Computed values

When ScPt3 (Pm-3m) is measured, the volume is 15.45 Å³/atom (diffraction). Calculations on L12 ScPt3 with DFT (PBEsol) yield an average volume per atom of 15.4 Å3/atom. With r2SCAN meta-GGA, we obtain for ZnNiPt2O6 in R3 an average volume per atom of 10.7 Å3/atom. Calculations on Y3In in P63/mmc with r2SCAN meta-GGA yield an average volume per atom of 29.2 Å3/atom. Calculations on Y3ScO in Pm-3m (no spin) with r²SCAN+rVV10 yield an average volume per atom of 22.9 Å3/atom. Calculations on ZnAlSbTe in Pmm2 with r²SCAN+rVV10 yield an average volume per atom of 28.7 Å3/atom. Experiment gives KMgSb (P4/nmm) a volume of 31.65 Å³/atom (diffraction). With r²SCAN+rVV10, we obtain for KMgSb in P4/nmm an average volume per atom of 31.3 Å3/atom. When MnTe2 (Pa-3) is measured, the volume is 27.89 Å³/atom (diffraction). Calculations on MnTe2 (manganese ditelluride) in Pnnm with r2SCAN meta-GGA yield an average volume per atom of 28.5 Å3/atom. With r2SCAN meta-GGA, we obtain for Sc6GeS3 in P21/m an average volume per atom of 19.8 Å3/atom. With HSE06 hybrid DFT, we obtain for NaV4O8 in Cm an average volume per atom of 11.1 Å3/atom. Calculations on Au2TlBi2 in C2/m with r2SCAN meta-GGA yield an average volume per atom of 27.7 Å3/atom. With r2SCAN meta-GGA, we obtain for Er6Ni12Al18N in Amm2 (ISPIN = 1) an average volume per atom of 15.1 Å3/atom. Calculations on TiNb31N32 in Pm-3m with r2SCAN meta-GGA yield an average volume per atom of 10.7 Å3/atom. Calculations on ordered PbTe0.8Se0.2 in R-3m with vdW-DF-cx yield an average volume per atom of 32.7 Å3/atom. With r²SCAN+U, we obtain for AlTi7F24 in P-1 an average volume per atom of 13.3 Å3/atom. With r²SCAN+rVV10, we obtain for GdTe3 in Cmcm an average volume per atom of 30.3 Å3/atom. With r2SCAN meta-GGA, we obtain for Sc3SbO6 in R-3 an average volume per atom of 12.9 Å3/atom. Calculations on Zr15VSi16 in Cm with DFT (PBEsol) yield an average volume per atom of 17.0 Å3/atom. Calculations on Ni2GaO4 in Fd-3m with r2SCAN meta-GGA yield an average volume per atom of 9.8 Å3/atom. Calculations on PbGe7 in P-43m with r2SCAN meta-GGA yield an average volume per atom of 24.9 Å3/atom. With HSE06 hybrid DFT, we obtain for Ag8Ga7AlO16 in R-3m an average volume per atom of 11.9 Å3/atom. With r2SCAN meta-GGA, we obtain for La2IrGe2 in C2/m an average volume per atom of 24.3 Å3/atom. In experiments on InP (F-43m), the volume is 25.27 Å³/atom (diffraction). With r2SCAN meta-GGA, we obtain for InP (indium(III) phosphide) an average volume per atom of 25.8 Å3/atom. Calculations on NaSr7Mg16O24 in Cm with PBE0 yield an average volume per atom of 12.2 Å3/atom. With r2SCAN meta-GGA, we obtain for G-phase Ti6Ni7Al16 an average volume per atom of 13.9 Å3/atom. With r2SCAN meta-GGA, we obtain for InAlO2 in R-3m an average volume per atom of 11.7 Å3/atom. Calculations on Pr2Al3Si in Pmm2 with r2SCAN meta-GGA yield an average volume per atom of 23.4 Å3/atom. Calculations on Ag24Mg7VF48 in P-1 with r2SCAN meta-GGA yield an average volume per atom of 13.3 Å3/atom. Calculations on Bi3ScO6 in R-3 with r²SCANh yield an average volume per atom of 16.0 Å3/atom. With DFT (PBEsol), we obtain for Cu3AsTe4 in I-42m an average volume per atom of 25.8 Å3/atom. Calculations on DyHCl2 in P63/mmc with rev-vdW-DF2 yield an average volume per atom of 19.4 Å3/atom. With r²SCAN+rVV10, we obtain for LiNi4Al8 in I4/mmm an average volume per atom of 13.7 Å3/atom. Measurements on TlSe (I4/mcm) find a volume of 28.02 Å³/atom (diffraction). Calculations on tetragonal thallium monoselenide with r²SCAN+rVV10 yield an average volume per atom of 28.3 Å3/atom.